With vdW-DF-cx, we obtain for orthorhombic AgSi4 [Fmmm] (remark: doubtful: it includes the strain energy of another functional's geometry) a ΔE_f of 0.31 eV/atom.
Calculations on the (110) tetragonal Mg2PtAg surface [P4/mmm] (8.8 Å thick) with PW91 (remark: doubtful) yield a DOS near E_F (about ±0.2 eV) of 0.300 states/eV per atom.
As measured, bulk AlN (wurtzite, P63mc) has a band gap of 6.2 eV (300 K, direct). Calculations on the (001) rock salt AlN surface (10.1 Å thick) with revPBE yield a calculated bandgap of 3.49 eV.
Calculations on rhombohedral ScInAlGaO6 [R3] with GW (G₀W₀@PBE) yield a calculated bandgap of 4.93 eV.
Calculations on the Nb_Ti defect in hexagonal TiCuSb [P63/mmc] (substitution level 1/12) with GGA-PBE yield a ΔE_sub of 0.64 eV.
As measured, the (110) surface of AlSb (F-43m) has an ionisation energy of 5.22 eV (single crystal, (110) face, 2e+17 carriers per cm³, 300 K, p-type, photoemission threshold). Calculations on the (110) cubic AlSb surface [F-43m] (15.2 Å thick) with LDA yield a VBM depth below vacuum of 5.02 eV.
With GGA-PBEsol, we obtain for monoclinic TiGeSi2O8 [C2] a total (electronic + ionic) dielectric constant of 5.0.
Calculations on the Si_P defect (4-fold site) in orthorhombic MoP2 [Cmc21] (substitution level 1/24) with GGA-PBE yield a DOS near E_F (about ±0.4 eV) of 0.212 states/eV per atom.
With PET-OMat-S (machine-learned potential), we obtain for monoclinic ordered Ge1.5Si1.5N4 [Cc] a Hill shear modulus of 107.7 GPa and a polycrystalline Young's modulus (Hill) of 271.3 GPa.
With GGA-PBEsol, we obtain for the (100) tetragonal Mn2NiSi surface [I-4m2] (5.4 Å thick) (remark: doubtful) a mean nearest-neighbour distance of 2.384 Å, a film thickness t from the outermost nuclear positions of 4.042 Å and a shortest nearest-neighbor distance of 2.321 Å.
With GGA-PBEsol, we obtain for the neutral V_Ga defect in orthorhombic InGaAlAs3 [Pmm2] (pure-element reservoirs, 24-atom supercell) (remark: doubtful: it includes the strain energy of another functional's geometry) an E_form of 2.97 eV.
Calculations on the neutral V_C defect in antiperovskite La3InC (pure-element reservoirs, 40-atom supercell) with PET-OMAD-S (machine-learned potential) yield an E_form of -0.58 eV.
With GGA-PBE, we obtain for the (110) tetragonal Ti2CN surface [P4/mmm] (10.7 Å thick) a mean nearest-neighbour distance of 2.076 Å, a film thickness t from the outermost nuclear positions of 8.706 Å and a shortest nearest-neighbor distance of 1.995 Å.
Calculations on Hf [Fm-3m] with GGA-PBEsol yield a lattice parameter along the a axis of 4.415 Å.
Experiment gives Ga2O3 (C2/m) a formation enthalpy of -1090 kJ/mol (monoclinic beta). Calculations on β-Ga2O3 [C2/m] with LDA yield a ΔE_f of -2.14 eV/atom.
With PBE+D3(BJ), we obtain for Cl substituting for Se in 2H-WSSe [P63mc] (1 in 8) a ΔE_sub of 0.98 eV.
Calculations on trigonal Ge2SbAlSe5 [P3m1] with HSE06@PBE yield a calculated bandgap of 0.63 eV.
With GGA-PBEsol, we obtain for the C_N defect (next to 1 Ga and 3 In) in hexagonal In2GaN3 [P63mc] (C doping level: 16.7%) a lattice parameter along the a axis of 3.405 Å, a lattice parameter c of 17.06 Å, an avg. dopant–NN distance (4 neighbors) of 2.134 Å and a relative variation of the volume per atom of 1.165 %.
With PW91, we obtain for rhombohedral RuIr [R-3m] a DOS near E_F (about ±0.2 eV) of 0.941 states/eV per atom and a Fermi velocity averaged over the Fermi surface of 6.789 10⁵ m/s.
Experimentally, bulk MgO (magnesia, Fm-3m) has a band gap of 7.8 eV. Calculations on the (001) surface plane of periclase (MgO) (8.4 Å thick) with HSE06@PBE yield a calculated minimum direct band gap of 5.159 eV.
Calculations on the B_C defect in a sheet of C (doped with 12.5% boron, biaxially strained in-plane by +2%) with r²SCAN (remark: doubtful) yield a total magnetic moment per cell of 0.167 μB and a maximum local spin moment of 0.043 μB.
Calculations on the neutral V_S defect (site 1 of 3) in monoclinic Al2S3 [Cc] (S-rich limit, 30-atom supercell) with PET-OMat-S (machine-learned potential) yield an E_form of 2.68 eV.
With GGA-PBEsol, we obtain for the (11-20) trigonal AlInCO surface [P3m1] (3.5 Å thick) a surface energy γ of 0.58 J/m^2.
Calculations on the neutral Si_Ni defect in orthorhombic CoNi2Si6 [Immm] (pure-element reservoirs, 36-atom supercell) with GGA-PBEsol yield an E_form of 3.46 eV.
With r²SCAN, we obtain for monoclinic ordered K2Sn0.25Si0.75O3 [Pm] (remark: doubtful) a ΔE_f of -2.26 eV/atom.
Experimentally, HAlO2 (boehmite, Cmcm) has a mean surface energy of 0.5 J/m². Calculations on the (110) surface plane of diaspore (HAlO2) (6.9 Å thick) with GGA-PBE yield a surface energy γ of 2.02 J/m^2.
With GGA-PBEsol, we obtain for Ni3Ag [Pm-3m] an unscreened plasma energy averaged over polarisation directions of 5.774 eV, a (ρλ)_avg over directions of 6.601 10⁻¹⁶ Ω m², a mixing energy relative to Ni and Ag in the Fm-3m structure of 221.9 meV per atom, a Poisson's ratio from the Hill-averaged bulk and shear moduli of 0.316, a longitudinal wave speed c_L in a polycrystal of 5.462 km s⁻¹ and a speed of sound (shear waves, polycrystal) of 2.833 km s⁻¹.
With LDA, we obtain for monoclinic HfZr2VSe8 [C2/m] a DOS near E_F (about ±0.4 eV) of 0.404 states/eV per atom, an electron spin polarization in an energy window around E_F of 57.29 % and a maximum local spin moment of 1.199 μB.
With GGA-PBEsol, we obtain for TiS2 [I-42d] a calculated minimum direct band gap of 1.722 eV.
Calculations on cubic ordered NaTa0.75Nb0.25O3 [Im-3m] with SevenNet-0 (machine-learned potential) yield a θ_D from the mean sound velocity of 578.7 K.
With GGA-PBEsol, we obtain for the (11-20) surface of PdNiBi2 [P-3m1] (6.3 Å film) a mean nearest-neighbour distance of 2.659 Å, a film thickness t from the outermost nuclear positions of 4.195 Å and a shortest nearest-neighbor distance of 2.584 Å.
With GGA-PBE, we obtain for the neutral H_i defect in tetragonal Ba2GaTaO6 [P4/mmm] (pure-element reservoirs, 30-atom supercell) (remark: doubtful: it includes the strain energy of another functional's geometry) an E_form of 1.40 eV.